First-principles data

InLiTe (P4/nmm, #129) / r²SCAN+rVV10 / volume: 27.1 Å³ per atom
Sn$_4$Sc$_{14}$B$_{18}$N$_3$ (P-3m1, #164) / DFT (PBEsol) / volume: 12.0 Å³ per atom
Nb$_7$Ni$_3$O$_{20}$ (Amm2, #38) / DFT (r2SCAN) / volume: 11.3 Å³ per atom
CdCo$_8$MgB$_8$ (P2$_1$/m, #11) / DFT (r2SCAN) / volume: 8.9 Å³ per atom
Sr4ThC9 (Im-3m) / DFT (r2SCAN) / volume: 17.2 Å³ per atom
Sc$_4$CO$_3$ (C2/m, #12) / DFT (r2SCAN) / volume: 11.4 Å³ per atom
LiAsTeO$_6$ (P-31c, #163) / DFT (r2SCAN) / volume: 11.2 Å³ per atom
Ru2RhGe3 (P212121) / DFT (r2SCAN) / volume: 14.4 Å³ per atom
2H-TaSe$_2$ / r²SCAN+rVV10 / volume: 22.5 Å³ per atom [experimental value: volume 21.58 Å³/atom (diffraction)]
SnTi$_8$Ge$_{16}$O$_{47}$ (P1, #1) / hybrid DFT (HSE06) / volume: 13.0 Å³ per atom
Hf$_2$FeN$_4$ (P6$_3$/mmc, #194), spin polarization neglected / DFT (r2SCAN) / volume: 11.2 Å³ per atom
ZrScP$_2$ (I4$_1$/amd, #141) / DFT (r2SCAN) / volume: 18.6 Å³ per atom
SnIn$_{12}$Si$_{11}$Se$_{36}$ (P3m1, #156) / HSE06+D3 / volume: 23.8 Å³ per atom
BeCo$_6$Ta (Fm-3m, #225) / DFT (r2SCAN) / volume: 11.3 Å³ per atom
Ca$_2$BaCsSiAs (P4/nmm, #129) / DFT (r2SCAN) / volume: 35.5 Å³ per atom
Ti$_2$SrO$_5$ (Pbam, #55) / DFT (r2SCAN) / volume: 12.5 Å³ per atom [experimental value: Ti2SrO5 (Cmm2): volume 24.65 Å³/atom (diffraction)]
Ru$_2$CuI$_6$ (Cm, #8) / DFT (r2SCAN) / volume: 29.8 Å³ per atom
V$_2$O$_5$ (Pnma, #62) / DFT (r2SCAN) / volume: 12.3 Å³ per atom [experimental value: V2O5 (Pmmn): volume 12.65 Å³/atom (diffraction)]
Na22Ge8Se7 (P-3) / DFT (r2SCAN) / volume: 26.2 Å³ per atom
Nb$_2$SrO$_4$ (Pbcm, #57) / DFT (r2SCAN) / volume: 13.4 Å³ per atom
TlSr$_7$Ag$_8$SiO$_{32}$As$_7$ (Cm, #8) / r²SCANh / volume: 14.5 Å³ per atom
Zr$_6$Hf$_2$N (P-3m1, #164) / DFT (r2SCAN) / volume: 20.8 Å³ per atom
Na4CuCl5 (C2/m) / r²SCANh / volume: 22.5 Å³ per atom
SnMgRb$_2$O$_4$ (I-4, #82) / DFT (r2SCAN) / volume: 18.2 Å³ per atom
Mn2FeGe (F-43m) / DFT (r2SCAN) / volume: 12.9 Å³ per atom
orthorhombic CaVO3 (Pnma) / hybrid DFT (HSE06) / volume: 10.7 Å³ per atom
SnZn$_{26}$Te$_{27}$ (F-43m, #216), spin polarization neglected / r²SCAN+rVV10 / volume: 28.8 Å³ per atom
AlScBi$_2$Sr$_4$O$_{12}$ (P-1, #2) / r²SCAN+rVV10 / volume: 13.1 Å³ per atom
CuAsTe (P213) / DFT (r2SCAN) / volume: 20.7 Å³ per atom
Sn$_3$GeO$_8$ (P2, #3) / DFT (r2SCAN) / volume: 11.2 Å³ per atom
YLuO$_3$ (P6$_3$/mmc, #194) / r²SCAN+rVV10 / volume: 14.5 Å³ per atom
NbYBa$_2$O$_6$ (Fm-3m, #225) / DFT (PBEsol) / volume: 14.9 Å³ per atom [experimental value: volume 14.99 Å³/atom (diffraction)]